{"compound": "Pt", "space_group": "Fm-3m", "method": "PBEsol", "mean atomic volume [Å3/atom]": 15, "observed": "volume 15.09 Å³/atom (diffraction)"}
{"compound": "Sn2GeSiO8", "space_group": "I-4, no. 82", "method": "LDA", "E_form [eV per atom]": -2.2}
{"compound": "Ga3Al2P4As", "space_group": "Cm", "system": "+1% uniaxial strain along [001]", "method": "PBEsol", "maximum first-shell P–neighbour separation r_max [Å]": 2.385, "average Poisson strain [%]": -0.195}
{"compound": "CuPt-ordered Ga2PAs", "space_group": "R3m", "system": "+3% uniaxial strain along [0001]", "method": "MACE-MPA-0 (machine-learned potential)", "remark": "without LO-TO splitting", "highest Γ-point phonon frequency [cm⁻¹]": 321}